## MnFe$_2$PdNi$_8$ intermetallic in P4mm
DFT-PBE results
ΔE$_f$: -0.09 eV per atom

## silver copper antimonide (AgCu$_2$Sb) in F$\bar{4}$3m
rev-vdW-DF2 results
ΔE$_f$: 0.26 eV per atom

## scandium aluminum nitride (Sc$_5$Al$_2$N$_7$) in R$\bar{3}$m, +4.5% strain applied along the [11$\bar{2}$0] axis
DFT-PBE results
cell length c: 52.84 Å
density ρ: 4.092 g/cm^3
average distance from each atom to its closest neighbor: 2.135 Å
shortest Al–neighbor distance in the first coordination shell: 2.046 Å
maximum first-shell bond length around aluminum: 2.208 Å
mean transverse normal strain: -0.829 %

## silver bismuth chloride (AgBiCl$_4$), sheet, with the lattice vectors of NaBiCl$_4$
RPBE+D3 results
remark: doubtful
hole effective mass (harmonic mean over directions): 1.449 m_e

## Bi$_2$TaSbO$_8$ in Cm, +0.75% biaxial strain parallel to (010)
SevenNet-0 (machine-learned potential) results
E$_{strain}$: 0.626 meV/atom
average in-plane normal stress (+ tensile, − compressive): 0.916 GPa

## hafnium chromium nitride (HfCrN$_2$) in P$\bar{3}$m1
DFT-PBEsol results
V/N: 10.3 Å^3/atom

## tetragonal PbTiO$_3$ in P4mm
GW (G0W0@PBE) results
computed band gap E$_g$: 3.58 eV

## hafnium vanadium carbide (Hf$_5$VC$_4$) in P$\bar{3}$m1
DFT-r2SCAN results
computed band gap E$_g$: 0.00 eV

## BaPbSn2O6 in Amm2, -1.6% biaxial strain in the (001) plane
vdW-DF-C09 results
E$_{strain}$: 6.783 meV/atom
average in-plane normal stress (+ tensile, − compressive): -4.894 GPa

## tantalum carbide (TaC) in R3m
optB88-vdW results
DOS near E$_F$ (about ±0.2 eV): 0.356 states/eV per atom
average v$_F$: 3.127 10⁵ m/s

## InSbSe$_2$Te, sheet
DFT (LDA) results
work function Φ: 5.66 eV

## ordered Al$_{0.75}$Ga$_{0.25}$P in Cm, +2.4% strain applied along the [010] axis
DFT-PBEsol results
min. optical phonon freq. at Γ (imag. as negative): 88.88 cm-1
one-third of the trace of the high-frequency dielectric tensor: 8.996
directionally averaged long-wavelength refractive index: 2.999

## tungsten sulfide (WS$_2$) in P6$_3$mc
DFT (LDA) results
computed band gap E$_g$: 0.00 eV
experiment: WS2 (layer-type, P63/mmc): band gap = 1.35 eV

## HgMnSTe in P4/mmm, pressurized to 1.5 GPa
DFT-PBE results
magnetic moment: 1.21 μB/atom

## Bi2AlFeO6 in R3, +3% uniaxial strain along [0001]
HSEsol results
remark: not the ground state
computed band gap E$_g$: 3.21 eV

## AlBNP in P$\bar{6}$m2, -1% strain applied along the [11$\bar{2}$0] axis
CHGNet 0.3.0+D3(BJ) (machine-learned potential) results
V/N: 15.2 Å^3/atom

## AuIn in Pm-3m
DFT-PBE results
density ρ: 12.07 g/cm^3
average distance from each atom to its closest neighbor: 3.031 Å
a: 3.500 Å
minimum pair distance r$_{min}$ around Au sites: 3.031 Å

## Ge3SnO8 in C2/m
LDA+U results
computed band gap E$_g$: 1.02 eV

## GeSc$_2$Se$_2$Te$_2$ in I$\bar{4}$m2
DFT-PBEsol results
V/N: 25.5 Å^3/atom

## PbMgSSe in P3m1
PBE+D3(BJ) results
electron band mass: 0.23 m_e

## cadmium manganese oxide (CdMnO$_2$) in R$\bar{3}$m, pressurized to 5 GPa
DFT-r2SCAN results
maximum site-projected spin moment: 4.498 Bohr magnetons

## cesium bismuth nickel oxide (Cs$_2$Bi$_2$Ni$_2$O$_7$) in P$\bar{3}$m1
PBE+U results
V/N: 21.7 Å^3/atom

## rock-salt RbBr, -1% biaxial strain parallel to (001)
DFT-r2SCAN results
computed smallest direct gap: 4.884 eV
experiment: unstrained RbBr (rocksalt, Fm-3m): band gap = 7.4 eV

## NiPt intermetallic in R$\bar{3}$m, with the lattice vectors of NiCu
AM05 results
computed band gap E$_g$: 0.00 eV
experiment: unstrained Pt0.5Ni0.5 (alloy, disordered fcc, Fm-3m): band gap = 0 eV (a metal, no gap)

## TaNbAsP in Imm2, -2.4% biaxial strain in the (100) plane
PW91 results
remark: doubtful: the k-mesh, or the interpolation on it, may be too coarse
DOS near E$_F$ (about ±0.2 eV): 0.138 states/eV per atom

## zinc-blende InP in F-43m, -2% biaxial strain in the (001) plane
PET-OMat-S+D3(BJ) (machine-learned potential) results
remark: without LO-TO splitting
highest phonon wavenumber at q = 0 (without LO–TO splitting): 308 cm-1
experiment: InP (F-43m): highest zone-centre phonon = 304 cm⁻¹ (at room temperature, by Raman scattering, on a single crystal)

## Ge6SeTe5 in Cm, +2% biaxial strain in the (001) plane
DFT-r2SCAN results
electron band mass: 0.25 m_e

## LiNi$_2$Sn intermetallic in Fm$\bar{3}$m
DFT-PBEsol results
ΔE$_f$: -0.29 eV per atom

## ordered W$_{0.5}$Mo$_{0.5}$ in Cmmm, +0.75% biaxial strain parallel to (010)
PW91 results
V/N: 16.1 Å^3/atom

## cobalt nickel titanium oxide (CoNiTi$_2$O$_6$) in R3, +3.6% strain applied along the [0001] axis
rigid-ion Morse (force field) results
remark: not the ground state
V/N: 10.8 Å^3/atom

## GeSc$_2$SeTe$_3$ in Imm2
DFT-PBEsol results
density ρ: 5.578 g/cm^3
average distance from each atom to its closest neighbor: 2.759 Å
a: 5.708 Å
unit-cell parameter b: 5.796 Å
cell length c: 11.23 Å
⟨d⟩ from the Sc site to its 6 NNs: 2.858 Å

## ordered MoS$_{1.5}$Te$_{0.5}$ in Imm2
DFT (LDA) results
hole effective mass (harmonic mean over directions): 2.348 m_e